Simulation summary

## CsBaLaTe7 (Cmcm)
rev-vdW-DF2 results
cell volume per atom: 37.3 Å3/atom

## selenious anhydride (P4_2/mbc)
r2SCAN meta-GGA results
cell volume per atom: 15.2 Å3/atom
experiment: volume 14.58 Å³/atom (139 K, diffraction)

## NaPd3Hg5 (Aem2)
r2SCAN meta-GGA results
cell volume per atom: 21.5 Å3/atom

## Fe3NiPbSb12 (R-3)
r2SCAN meta-GGA results
cell volume per atom: 23.2 Å3/atom

## calcite-type indium(III) borate
r2SCAN+rVV10 results
cell volume per atom: 10.4 Å3/atom
experiment: volume 10.36 Å³/atom (296 K, diffraction)

## LuCu3In2O6 (C2/m)
r2SCAN+U results
cell volume per atom: 14.0 Å3/atom

## K3TeSeSCl (Pm)
r2SCAN+rVV10 results
cell volume per atom: 31.7 Å3/atom

## Cu2MnTi2O8 (C2/m)
r2SCAN+U results
cell volume per atom: 10.7 Å3/atom

## Tm2Cu(SO4)2(TeO3)2 (P-1)
r2SCAN+U results
cell volume per atom: 13.0 Å3/atom
experiment: volume 13.17 Å³/atom (298 K, diffraction)

## Cs3Mg3TaW3O16 (R3c)
r2SCAN+U results
cell volume per atom: 18.3 Å3/atom

## tantalum(IV) oxide (Fm-3m)
r2SCAN meta-GGA results
cell volume per atom: 10.3 Å3/atom
experiment: TaO2 (I41/a): volume 11.31 Å³/atom (diffraction)

## gallium monosulfide (Pnnm)
r2SCAN meta-GGA results
cell volume per atom: 22.6 Å3/atom
experiment: GaS (P63/mmc): volume 21.57 Å³/atom (diffraction)

## Ru4ZnSi3 (Im-3m)
r2SCAN meta-GGA results
cell volume per atom: 12.5 Å3/atom

## LaAg6Zn2In4 (Ibam)
r2SCAN meta-GGA results
cell volume per atom: 20.7 Å3/atom

## tungsten sulfide selenide (R3m)
r2SCAN+rVV10 results
cell volume per atom: 19.3 Å3/atom

## scandium orthoborate (R32)
r2SCAN meta-GGA results
cell volume per atom: 10.1 Å3/atom
experiment: ScBO3 (R-3c): volume 9.93 Å³/atom (diffraction)